{"compound": "2H-tungsten disulphide", "space_group": "P63/mmc, No. 194", "system": "+1% biaxial strain in the (0001) plane", "method": "vdW-DF3-opt1", "theoretical bandgap energy [eV]": 0.91, "lab value": "WS2 (layered van der Waals crystal, P63/mmc): band gap 1.4 eV (300 K, ionic liquid-gated ambipolar transistor transfer curves)"}
{"compound": "SrLa2SnO6", "space_group": "R-3", "method": "HSE", "theoretical bandgap energy [eV]": 5.37}